{"compound": "Sn3SiGe2O12", "space_group": "P2, No. 3", "method": "PBE", "formation enthalpy [eV/atom]": -1.6}
{"compound": "alpha-PbO2-type SnO2", "space_group": "Pbcn", "system": "+1% biaxial strain in the (010) plane", "experiment": "unstrained SnO2 (P42/mnm): volume = 11.91 Å³/atom (diffraction)", "method": "LDA", "volume per atom [Å³/atom]": 12}
{"compound": "Mn2Ir4HgGe", "space_group": "R-3m, No. 166", "system": "-3% biaxial strain in the (0001) plane", "method": "PBE", "lattice strain perpendicular to the (0001) planes [%]": 3.454}
{"compound": "Ba3SnTi2O9", "space_group": "P4/mmm, No. 123", "system": "at 16 GPa", "method": "rigid-ion Morse (force field)", "volume per atom [Å³/atom]": 12}
{"compound": "NbWS2Se2", "system": "sheet", "method": "LDA", "remark": "doubtful", "work function [eV]": 5.6}
{"compound": "ordered Ge0.5Si0.5O2", "space_group": "P6_3mc, No. 186", "method": "PBEsol", "remark": "doubtful", "hole effective mass (harmonic mean over directions) [mₑ]": 1.820}
{"compound": "Ti2CTe2", "space_group": "I4/mmm, No. 139", "system": "at 6 GPa", "method": "PBE+D3(BJ)", "ρ_calc [g cm⁻³]": 6.285, "avg. NN distance r_NN [Å]": 2.339, "avg. NN distance at the Te site (5 neighbors) [Å]": 2.929}
{"compound": "MoReS4", "space_group": "R3m, No. 160", "system": "at 4.5 GPa", "method": "r²SCAN+rVV10", "mean density of states in a window of roughly ±0.2 eV centred on E_F [states/eV per atom]": 0.543}
{"compound": "boron nitride", "space_group": "P-6m2, No. 187", "experiment": "a = 2.504, c = 6.661 Å (α, hexagonal); BN (cubic (c-BN), F-43m): density = 3.49 g/cm³", "method": "rev-vdW-DF2", "cell parameter a [Å]": 2.511, "lattice parameter c [Å]": 6.478, "ρ_calc [g cm⁻³]": 2.331, "avg. NN distance r_NN [Å]": 1.449, "distance from nitrogen to the closest atom in its first coordination shell [Å]": 1.449, "d_max from N to its first coordination shell [Å]": 1.449}
{"compound": "CrCoSeTe", "system": "sheet", "method": "LDA", "remark": "doubtful", "work function [eV]": 4.2}
{"compound": "VFe", "space_group": "Pm-3m, No. 221", "experiment": "ordered moment = 0.91 μB (for Fe, ordered alloy, average Fe moment)", "method": "PBE", "mean density of states in a window of roughly ±0.2 eV centred on E_F [states/eV per atom]": 1.253, "avg. Fermi velocity v_F [10⁵ m/s]": 2.914, "spin polarisation near the Fermi level [%]": 60.43, "largest local magnetic moment (spin contribution) [μ_B]": 1.153}
{"compound": "VPtS2Se2", "space_group": "P-3m1", "method": "PBE", "mean density of states in a window of roughly ±0.2 eV centred on E_F [states/eV per atom]": 0.523, "spin polarisation near the Fermi level [%]": 71.37, "largest local magnetic moment (spin contribution) [μ_B]": 1.716}